Computed values

PET-OMat-S (machine-learned potential) gives B2 TiNi (space group Pm-3m) a speed of sound (longitudinal, polycrystalline) of 5.504 km/s, a S-wave velocity of the polycrystalline material of 2.236 km/s and an elastic Debye temperature θD of 316.0 K. In the lab, TiNi (P21/m) shows a Debye temperature of 356.5 K (polycrystal, calorimetric, relaxation calorimetry).
HSE06@PBE gives rhombohedral LuAl3O6 (space group R3) (in the GaAl3O6 lattice) a computed energy gap of 7.81 eV.
DFT (PBEsol) gives monoclinic ordered Hf0.5Ti0.5O2 (space group P2_1) ((001) biaxial strain, ε = -1.6%) an a-axis length of 4.866 angstrom, a length of lattice vector b of 4.953 angstrom, a c-axis length of 5.173 angstrom, a crystal density of 7.825 g/cm³, a mean nearest-neighbor separation of 1.970 angstrom and a d_min(Hf–first shell) of 2.010 angstrom. In experiments on unstrained Hf0.5Ti0.5O2 (Pbcn), the density is 7.21 g/cm³.
revPBE predicts that LaYO3 (space group P3m1) has an atomic volume of 15.5 A^3/atom.
DFT (PBE) predicts that orthorhombic GaVO4 (gallium vanadate) (space group Pmc2_1) ((001) biaxial strain, ε = -3%) has an energy difference ΔE with respect to the unstrained lattice of 14.29 meV per atom and an average of the two in-plane principal stresses (tension taken as positive) of -6.562 GPa.
DFT (PBE) gives TlSe-type In0.5Ga0.5Se ((100) biaxial strain, ε = -3%) an energy difference ΔE with respect to the unstrained lattice of 10.21 meV per atom and an average of the two in-plane principal stresses (tension taken as positive) of -2.015 GPa.
rVV10 predicts that rhombohedral C (carbon) (space group R-3m) (-0.5% [11-20] uniaxial strain) has an energy difference ΔE with respect to the unstrained lattice of 0.710 meV per atom and a uniaxial tensile stress (negative in compression) of -5.039 GPa.
DFT-LDA predicts that AuCo2Sn (space group P-6m2) (no spin) (remark: doubtful) has a DOS within ~0.4 eV of EF of 1.536 states/eV per atom.
DFT-LDA predicts that Cu (space group I4/mmm) has a DOS within ~0.2 eV of EF of 0.298 states/eV per atom and an average Fermi velocity of 11.02 10⁵ m/s.
DFT (PBE) predicts that orthorhombic W4Ag (space group Fmmm) (+2.4% (001) biaxial strain, out-of-plane dimension fixed) has a computed energy gap of 0.00 eV.
GW (G0W0@PBE) predicts that rhombohedral K2AlBZrO6 (space group R3m) has a computed energy gap of 5.26 eV.
PET-OMAD-S (machine-learned potential) gives orthorhombic NbTa5 (space group Cmmm) a lowest optical phonon frequency at Γ (imaginary shown as negative) of 62.56 1/cm.
PBE+D3(BJ) gives rhombohedral Sb2Te3 (antimony telluride) (space group R-3m) (under 1.5 GPa pressure) a computed energy gap of 0.00 eV. Experiment gives Sb2Te3 (tetradymite, R-3m) at ambient pressure a band gap of 0.3 eV (298 K).
PET-MAD-S 1.6 (machine-learned potential) predicts that hexagonal ZrMoN2 (space group P-6m2) has an atomic volume of 11.1 A^3/atom.
r2SCAN meta-GGA predicts that monoclinic LiCrO2 (lithium chromium oxide) (space group C2/m) has a computed energy gap of 2.59 eV.
DFT-LDA gives monoclinic Sc2GaAlN4 (space group Cm) a harmonic average of the effective mass of holes over crystal directions of 0.421 m₀.
HSE06@PBE gives monoclinic ordered Si0.5Ge0.5 (space group Cm) a computed energy gap of 1.05 eV. When Si0.5Ge0.5 (alloy, amorphous) is measured, the optical gap is 1.45 eV (film, hydrogenated a-Si,Ge:H, about 50 at.% Ge, glow discharge, Tauc plot).
DFT (PBE) predicts that monoclinic TaWTiN3 (space group Cm) (-0.5% [010] uniaxial strain) has a longest Ta–neighbour distance in the first coordination sphere of 2.213 angstrom and an average transverse strain of 0.108 %.
PBE+D3(BJ) gives monoclinic SbGaSe2Te (space group Cm) (+3.6% [001] uniaxial strain) a length of lattice vector b of 3.905 angstrom, a c-axis length of 7.163 angstrom, a crystal density of 6.182 g/cm³, a mean nearest-neighbor separation of 2.718 angstrom and an average transverse strain of -1.337 %.
DFT (PBEsol) predicts that hexagonal KO (potassium peroxide) (space group P-62m) has an atomic volume of 17.8 A^3/atom. In experiments on KO (Cmce), the volume is 19.10 Å³/atom (diffraction).
DFT (PBEsol) predicts that Sc2HfO5 (space group Cmc21) has a longest O–neighbour distance in the first coordination sphere of 2.277 angstrom.
DFT (PBE) gives rhombohedral TiNiSi4 (space group R-3m) a DOS within ~0.2 eV of EF of 0.355 states/eV per atom.
DFT (PBEsol) gives CdMnTe2 (space group Cm) (+1.2% uniaxial strain along [010]) an a-axis length of 7.649 angstrom, a length of lattice vector b of 4.572 angstrom, a c-axis length of 7.688 angstrom, a crystal density of 5.516 g/cm³, a mean nearest-neighbor separation of 2.705 angstrom and a d_min(Mn–first shell) of 2.674 angstrom.
DFT (PBEsol) predicts that orthorhombic Ti2ZrNbGe2Si6 (space group C222) has an a-axis length of 4.898 angstrom, a length of lattice vector b of 8.696 angstrom, a c-axis length of 8.426 angstrom, a crystal density of 5.493 g/cm³, a mean nearest-neighbor separation of 2.581 angstrom and a d_min(Nb–first shell) of 2.602 angstrom.